Calculated properties

Ga3NO3 (P63/m), +1% biaxial strain in the (0001) plane, other dimensions held; PBEsol; calculated energy gap 0.00 eV
AgTlSe2 (I-4m2); MACE-MPA-0 (machine-learned potential); V/N 25.9 Å³/atom [experiment: AgTlSe2 (P-31m): volume 28.01 Å³/atom (diffraction)]
Na2La2Ti3O10 (I4/mmm), +4.5% biaxial strain in the (001) plane, other dimensions held; PBEsol; electron effective mass m* 0.66 m_e
TiCoAl (P3m1); EAM (force field) (remark: doubtful: it relaxed to a cell whose proportions differ from the given one's by over 8%); lowest zone-center optical phonon frequency (negative if imaginary) 114.4 1/cm
Zn2Al2O5 (P63/mmc), at 8 GPa; PBEsol+D3(BJ); electron effective mass m* 0.33 m_e
In3AlAs4 (Pmmm); rSCAN; density of states N(E) averaged over approximately E_F ± 0.2 eV 0.341 states/eV per atom
PbSi4Ge5 (I-4m2); PET-OMAD-S (machine-learned potential); compression modulus 67 GPa
SbTe4 (P4/mcc); PBE (remark: doubtful); density of states N(E) averaged over approximately E_F ± 0.2 eV 0.347 states/eV per atom
InGa2AlP4 (Pm), -1% uniaxial strain along [001]; PBE (remark: doubtful); electron effective mass m* 0.18 m_e
GeSi3 (P3m1), -1.2% biaxial strain in the (0001) plane; PBE (remark: doubtful); electron effective mass m* 0.27 m_e
silicon(IV) oxide (C2/c), -2.25% biaxial strain in the (001) plane; PBE+D3; V/N 13.6 Å³/atom [experiment: unstrained SiO2 (C2/c): volume 17.22 Å³/atom (diffraction)]
Si2CGe (Pmn21), +3.6% shear strain between [001] and [010]; rSCAN; density of states N(E) averaged over approximately E_F ± 0.2 eV 0.111 states/eV per atom